Ni2O6PbTe (#63) was studied in r2SCAN+rVV10, where its net magnetic moment μ equals 0.00 μ_B/atom.
Within a test of r2SCAN+U's magnetic order (no splitting calculated), tapiolite-(Mn) (MnO6Ta2) is found to have a HSE06 mean altermagnetic band splitting of 0.000 eV.
Within r2SCAN+rVV10, SSeZr (#164) is found to have an E_f of -1.68 eV/atom.
As measured, CdGeP2 (I-42d) has a band gap of 1.7 eV (single crystal, absorption edge and electroreflectance). chalcopyrite CdGeP2 (I-42d) was studied in HSE, where its calculated energy gap equals 1.68 eV.
Within r²SCAN, SrBeSi (P-6m2) is found to have a net magnetic moment μ of 0.00 μ_B/atom.
When Cs2O3Sn2 (Pnma) is measured, the volume is 26.63 Å³/atom (diffraction). Cs2O3Sn2 (#199) was studied in r2SCAN+rVV10, where its volume per atom equals 25.2 Å3/atom.
Within r²SCAN, PdRhSi (#62) is found to have a crystal density of 9.54 g/cm^3, an energy above the convex hull of competing phases of -7 meV/atom, an E_coh per atom of 5.49 eV/atom and a total density of states (TDOS) at EF of 0.46 per eV per atom.
CsK(OH)2·4H2O (P4mm) was studied in r2SCAN+rVV10, where its net magnetic moment μ equals 0.00 μ_B/atom.
Cl6FeW (#15) was studied in r2SCAN+U+rVV10, where its volume per atom equals 24.2 Å3/atom.
Within r²SCAN, BeH3Li (#148) is found to have a r2SCAN high-frequency relative permittivity of 3.04.
Within HSE, AgBa2LiO4 (#123) is found to have a calculated lowest direct bandgap of 2.16 eV.
Within r2SCAN+rVV10, BiS3Si (#14) is found to have a crystal density of 4.82 g/cm^3 and an energy above the convex hull of competing phases of 39 meV/atom.
Co2O5Rb2 (#155) was studied in r²SCAN, where its net magnetic moment μ equals 0.00 μ_B/atom.
NbTiV (#42) was studied in r²SCAN, where its net magnetic moment μ equals 0.00 μ_B/atom.
Within r2SCAN+rVV10, LiMn2Zn2P3 (P3m1) is found to have a crystal density of 4.12 g/cm^3, an energy above the convex hull of competing phases of 62 meV/atom and an E_coh per atom of 3.30 eV/atom.
Within r²SCAN, Be2F7In (#12) is found to have a volume per atom of 16.3 Å3/atom.